Crystal	Symmetry	System	Functional	Remark	Result	experiment
Al2 Ba1 Hf1 O6	R32, No. 155	-	rSCAN	-	theoretical electronic band gap 3.74 eV	-
Al1 Ge2 Sb1 Te5	P3m1, No. 156	-	r²SCAN	doubtful: it includes the strain energy of another functional's geometry	formation energy -0.15 eV/atom	-
Pb1 Se1	-	two-dimensional structure, both in-plane lattice constants changed by -2%	DFT-LDA	-	theoretical lowest direct band-gap energy E_dir 0.920 eV	-
Fe1 Pt1	Pm-3m, No. 221	-	rev-vdW-DF2	not the ground state	atomic volume 14.0 Å3/atom	Fe1 Pt1 (P4/mmm): volume 13.70 Å³/atom (diffraction)